Computed values

HgCdZn2Te4 (space group P-4m2)
functional: DFT-r2SCAN
volume: 31.8 Å³ per atom

HfGeS (space group P4/nmm)
functional: PET-OMAD-S (machine-learned potential)
volume: 16.9 Å³ per atom
experiment: volume = 17.25 Å³/atom (diffraction)

SbClBr2 (space group P1)
functional: HSE06+D3(BJ)
volume: 33.1 Å³ per atom

Cu3VS3Se (space group R3m)
functional: DFT-HSE06
volume: 20.9 Å³ per atom

Cd3Zn2Te5 (space group R3m), -1.5% uniaxial strain parallel to [11-20]
functional: DFT-PBEsol
volume: 31.4 Å³ per atom

CrB-type nickel monoboride, -1.5% uniaxial strain parallel to [010]
functional: DFT-r2SCAN
volume: 7.9 Å³ per atom
experiment: unstrained NiB (Cmcm): volume = 8.02 Å³/atom (diffraction)

Ga3NSb2 (space group I-4m2)
functional: DFT-PBEsol
volume: 21.7 Å³ per atom

Cs6H4IBr (space group C2/m)
functional: r2SCAN+rVV10
volume: 37.5 Å³ per atom

Y3O4I (space group P4/mmm)
functional: DFT (LDA)
volume: 16.9 Å³ per atom

RbCO3 (space group R-3c), -2.4% equibiaxial strain in (11-20)
functional: PET-OMat-S (machine-learned potential)
volume: 20.8 Å³ per atom
experiment: unstrained RbCO3 (P21/c): volume = 15.37 Å³/atom (diffraction)

3R-molybdenum(IV) sulfide (space group R3m)
functional: rVV10
volume: 18.5 Å³ per atom
experiment: volume = 17.73 Å³/atom (diffraction)

zinc blende cadmium(II) selenide (space group F-43m)
functional: DFT (LDA)
volume: 27.3 Å³ per atom
experiment: CdSe (P63mc): volume = 28.05 Å³/atom (diffraction)

Ga3Al2Sb5 (space group R3m)
functional: PET-OMat-S (machine-learned potential)
volume: 30.1 Å³ per atom

CuHg2GaS4 (space group I-4)
functional: HISS
volume: 21.8 Å³ per atom

MgCdNb2S7 (space group C2)
functional: DFT-PBEsol
volume: 24.6 Å³ per atom

Ti3RuRh2 (space group P4/mmm)
functional: SevenNet-l3i5 (machine-learned potential)
volume: 15.0 Å³ per atom

Cd2Hg2ZnSe5 (space group R3m), +1.2% equibiaxial strain in (10-10)
functional: PET-OMat-S (machine-learned potential)
volume: 29.3 Å³ per atom

HfZrN2O (space group I4mm)
functional: DFT-PBEsol
volume: 17.3 Å³ per atom

MgCuZn2 (space group Cmmm)
functional: DFT-PBEsol
remark: doubtful: it relaxed to a cell whose proportions differ from the given one's by over 8%
volume: 14.4 Å³ per atom

ZnHgTi2O6 (space group R3)
functional: vdW-DF3-opt2
volume: 11.3 Å³ per atom

Cd2BiSbO6 (space group R-3)
functional: PBEsol+U+D3(BJ)
volume: 13.4 Å³ per atom

Ga2STe2 (space group Imm2), at p = 2 GPa
functional: DFT (LDA)
volume: 25.7 Å³ per atom

MgS (space group R3m)
functional: DFT-PBEsol
volume: 22.5 Å³ per atom
experiment: MgS (Fm-3m): volume = 17.61 Å³/atom (diffraction)

CdHg2STe2 (space group P3m1)
functional: DFT-r2SCAN
volume: 32.0 Å³ per atom

B4P2NSb (space group P-4m2)
functional: PET-OMat-S (machine-learned potential)
volume: 11.7 Å³ per atom

In4NP2As (space group P3m1)
functional: PET-MAD-S 1.6 (machine-learned potential)
volume: 23.6 Å³ per atom

ZrIrZnIn (space group F-43m), +1% uniaxial strain parallel to [110]
functional: DFT-r2SCAN
volume: 17.4 Å³ per atom

Cu2Ag (space group P4/nmm)
functional: PET-OMat-S (machine-learned potential)
volume: 14.4 Å³ per atom

PtSi2 (space group Cmce)
functional: DFT-r2SCAN
volume: 15.5 Å³ per atom

TiGeAs (space group I4mm)
functional: optB88-vdW
volume: 17.0 Å³ per atom

Zr3Ti3Ge2Si (space group P-62m)
functional: DFT (LDA)
volume: 17.0 Å³ per atom

NbP2 (space group C2/m), +2.4% uniaxial strain along [010]
functional: r2SCAN+rVV10
volume: 16.2 Å³ per atom